Calculated properties

PBEsol gives tetragonal WB a net spin moment of 0.0 Bohr magnetons per atom.
r²SCAN gives Ba2Cu2O3 in C2/m a net spin moment of 0.0 Bohr magnetons per atom.
PBEsol gives VBO4 in I-4 a cell volume per atom of 15 A^3/atom.
r2SCAN+rVV10 predicts that Sn2TeS in P21/m has a bulk modulus K of 29 GPa.
r2SCAN+rVV10 predicts that monoclinic Ge1 Si5 in C2, No. 5 has a net spin moment of 0.0 Bohr magnetons per atom.
HSE06 gives monoclinic Al5 La5 N1 O23 Sc4 Si1 Y1 in C2, No. 5 a cell volume per atom of 13 A^3/atom.
the study of adsorption in HSE06 (starting from r2SCAN's structures) gives a (1 0 1)-oriented surface of orthorhombic Ni1 Si1 Zr1 in Pnma, No. 62 a HSE06-calculated hydrogen adsorption energy ΔE_H of -1.08 eV, a HSE06-calculated nitrogen adsorption energy ΔE_N of -1.73 eV and an E_ads(H) − E_ads(N) (HSE06) of 0.65 eV.
r²SCAN predicts that cubic Ni6 Si2 Zr3 in Im-3m, No. 229 has a ρ_calc of 7.55 g/cm3, a decomposition energy (negative if stable) of 9 meV per atom, a cohesive energy E_c of 5.62 eV/atom and a DOS at the Fermi level of 0.78 per eV per atom.
r²SCAN predicts that a neutral N vacancy in Ba3FeN3 in P63/m (N-rich) has an energy of formation of 2.5 eV.
r²SCAN predicts that monoclinic Ca2 N3 Pa1 in C2/c, No. 15 has a cell volume per atom of 15 A^3/atom.
r2SCAN+rVV10 predicts that trigonal Al2 Cd2 F12 Li1 Na1 in P312, No. 149 has a heat of formation of -3.3 eV/atom.
HSE06 gives Cs4Co2VReN7 in P-1 a theoretical band gap E_g of 1.6 eV.
r²SCAN gives a neutral vacant N site (Va_N) in trigonal N3 Rb1 Zr2 in P-3m1, No. 164 (N-rich limit) an energy of formation of 3.8 eV.
HSE06 gives orthorhombic Cd1 O2 Zn1 in Pna2_1, No. 33 a theoretical direct gap E_g^dir of 1.61 eV and a theoretical electronic band gap E_g with SOC included of 1.60 eV.
r²SCAN predicts that hexagonal Co2 Os1 Sc12 Si2 Sn1 in P-6, No. 174 has a ρ_calc of 4.68 g/cm3, a decomposition energy (negative if stable) of 118 meV per atom, a cohesive energy E_c of 4.76 eV/atom and a DOS at the Fermi level of 0.53 per eV per atom.
r2SCAN+rVV10 gives monoclinic Ac2 Hf1 Mg1 S6 in P2_1/c, No. 14 a ρ_calc of 6.01 g/cm3, a decomposition energy (negative if stable) of -17 meV per atom and a cohesive energy E_c of 5.68 eV/atom.
r²SCAN gives monoclinic H8 K2 Zn3 in Pc, No. 7 a heat of formation of -0.2 eV/atom.
HSE06 gives MgZnPN3 in Cc a theoretical direct gap E_g^dir of 5.55 eV, a ρ_calc of 4.23 g/cm3 and a decomposition energy (negative if stable) of -1 meV per atom.
r²SCAN predicts that triclinic As1 Co4 Ge3 in P-1, No. 2 has a max. atomic moment of 0.96 μ_B, a magnetization of 0.00 T, a magnitude of the spin polarization at the Fermi level of 0.00 % and an energy by which FM order is favored over the best competing order of -32 meV per magnetic atom.
PBEsol predicts that MgZr8Al2Pb4N4 in Pm has a modulus of rigidity (G) of 47 GPa and a Young's modulus E of 121 GPa.
HSE06+D3 gives tetragonal Al4 Ge1 Si1 Te2 in I-42m, No. 121 a theoretical band gap E_g of 0.9 eV.
r²SCAN predicts that tetragonal Ca2 Ga1 N4 P1 in I-4, No. 82 has a heat of formation of -1.1 eV/atom.
r²SCAN predicts that monoclinic Al3 B1 O6 in P2_1/m, No. 11 has a ρ_calc of 3.05 g/cm3, a decomposition energy (negative if stable) of 46 meV per atom and a cohesive energy E_c of 6.50 eV/atom.
r²SCAN gives a (1 1 0)-oriented surface of tetragonal Be9 Cu4 Pd5 in P4/mmm, No. 123 (remark: on the PdBe side of (110), next to Pd) an energy barrier for dissociating gaseous H2 on the surface (r²SCAN) of 0.24 eV and an E_TS for H2 dissociation in r2SCAN of 0.24 eV.
r2SCAN+rVV10 predicts that rhombohedral GeSe has a cell volume per atom of 23 A^3/atom. Experiment gives GeSe (Pnma) a volume of 22.57 Å³/atom (diffraction).
PBE0 predicts that monoclinic Ca4 Li5 Mg1 N8 P1 Si1 in Pm, No. 6 has a theoretical band gap E_g of 4.0 eV.
r²SCAN gives rhombohedral Ba1 F6 Re1 in R-3m, No. 166 (remark: the magnetic order is undecided) a net spin moment of 0.4 Bohr magnetons per atom.
HSE06 predicts that orthorhombic In1 Sc1 Se3 in Cmc2_1, No. 36 has a theoretical direct gap E_g^dir of 1.70 eV and a theoretical electronic band gap E_g with SOC included of 1.18 eV.
r2SCAN+U gives Mn2TiO6 in P42/mnm a cell volume per atom of 10 A^3/atom.
HSEsol gives monoclinic Cl24 Li6 Na1 Pb8 in C2, No. 5 a cell volume per atom of 27 A^3/atom.
r²SCAN gives CsNbB2O6 in Pmn21 a theoretical band gap E_g of 3.8 eV.
r²SCAN gives the (001) surface of NbAs in Pmmn a WF of 5.3 eV.